DFT results

| Compound | Space group | Theory | V/N [Å³/atom] | experimental value |
|---|---|---|---|---|
| La$_2$CuAl$_3$ | P6$_3$/mmc | DFT (r2SCAN) | 21 | - |
| Na$_3$Hg$_2$RhO$_6$ | C2/m | DFT (r2SCAN) | 13 | - |
| MnPd$_3$Cu$_2$ | P$\bar{3}$m1 | DFT (r2SCAN) | 14 | - |
| Ta$_2$VMn | P4/mmm | DFT (r2SCAN) | 15 | - |
| Y$_2$ScAgO | P4/mmm | DFT (r2SCAN) | 20 | - |
| TiRhPt$_3$ | C2/m | DFT (r2SCAN) | 15 | - |
| Ag$_3$TaO$_4$ | C2/c | DFT (r2SCAN) | 15 | - |
| Tl2W3MoO12 | C2/m | r2SCAN+U | 15 | - |
| KBaCo$_2$Br$_8$ | P$\bar{1}$ | r2SCAN+U+rVV10 | 32 | - |
| ThFe$_4$As$_{12}$ | Im$\bar{3}$ | DFT (r2SCAN) | 17 | - |
| Tm$_2$MoO$_6$ | C2/c | DFT (r2SCAN) | 12 | volume = 12.45 Å³/atom (diffraction) |
| Na$_3$PO$_3$S | R3c | DFT (r2SCAN) | 15 | - |